{"formula": "NaAgCo2O4", "sg": "No. 187", "xc": "r2SCAN+U", "net magnetization [Bohr magnetons per atom]": 0.00}
{"formula": "cubic Laves phase LuCo2", "xc": "PBEsol, at 300 K with vibrations", "vibrationally corrected PBEsol equilibrium volume at room temperature [A^3/atom]": 14.14, "experimental value": "volume = 15.06 Å³/atom (diffraction)"}
{"formula": "KRu2P2", "sg": "No. 139", "xc": "r²SCAN", "highest Γ-point phonon frequency without LO–TO splitting [cm⁻¹]": 379, "wavenumber of the softest optical phonon [cm⁻¹]": 95, "K vibrational wavenumber (in phase with its own images) [cm⁻¹]": 103}
{"formula": "NaCaSbF6", "sg": "No. 143", "xc": "r²SCAN", "heat of formation [eV per atom]": -3.17}
{"formula": "PSCl", "sg": "No. 9", "xc": "r2SCAN+D4", "calculated density [g cm⁻³]": 1.99}
{"formula": "LuAlTeO6", "sg": "No. 149", "case": "temperature: 300", "xc": "Boltzmann equation in r2SCAN", "mean phonon thermal conductivity at room temperature calculated with the r2SCAN functional [W/(m·K)]": 13.2, "κ_lat along the lowest-conductivity axis (T = 300 K, BTE, r²SCAN) [W/(m·K)]": 11.54, "κph anisotropy ratio (max/min, 300 K, r2SCAN-BTE)": 1.22, "mean phonon Γ/ω at room temperature (r2SCAN BTE) [%]": 0.8, "coherence fraction κC/(κP + κC) at room temperature from r2SCAN BTE calculations [%]": 1}
{"formula": "CaMg4In5", "sg": "P4/m", "xc": "r²SCAN", "calculated density [g cm⁻³]": 4.99, "energy above the convex hull of competing phases [meV atom⁻¹]": 42, "atomisation energy per atom [eV per atom]": 2.32, "total DOS at the Fermi energy [per eV per atom]": 0.37}
{"formula": "Cs2WO4", "sg": "No. 5", "xc": "r²SCAN", "theoretical Eg (direct) [eV]": 4.88}
{"formula": "YPd", "sg": "Cmcm", "xc": "r²SCAN", "volume [A^3/atom]": 22.3}
{"formula": "YNiAl2", "sg": "Cmcm", "xc": "GGA-PBEsol", "room-temperature resistivity [μΩ-cm]": 22.2}
{"formula": "Ti2O3(C2O4)", "sg": "P-1", "xc": "r2SCAN+D4", "volume [A^3/atom]": 11.0}
{"formula": "HfTa10O25", "sg": "P-4m2", "xc": "r²SCAN", "remark": "the magnetic order is undecided", "net magnetization [Bohr magnetons per atom]": 0.08}
{"formula": "CdSiO3", "sg": "No. 148", "xc": "a calculation of effective masses (r2SCAN on HSE06's structure, without spin-orbit coupling)", "direction-averaged hole mass [m_0]": 2.47, "electron effective mass for density of states calculations [m_0]": 0.34, "m*e along the lightest axis [m_0]": 0.25, "electron effective mass in the heaviest direction [m_0]": 0.40, "energy separation to the next conduction band at the CBM [eV]": 4.40, "hole density-of-states effective mass [m_0]": 9.50}
{"formula": "TlVO2F2", "sg": "No. 57", "xc": "HSE", "theoretical Eg (direct) [eV]": 3.03, "theoretical Eg (with SOC) [eV]": 2.80}
{"formula": "thiospinel CuTi2S4", "sg": "Fd-3m", "xc": "r²SCAN", "largest local moment [μB]": 0.28, "magnetisation μ0M [T]": 0.06, "magnitude of the spin polarisation P at the Fermi energy [%]": 52, "ferromagnetic stabilization energy relative to the lowest competing magnetic order [meV per magnetic atom]": 7}
{"formula": "LuMgInGa", "sg": "Pmmm", "xc": "GGA-PBEsol", "heat of formation [eV per atom]": -0.41}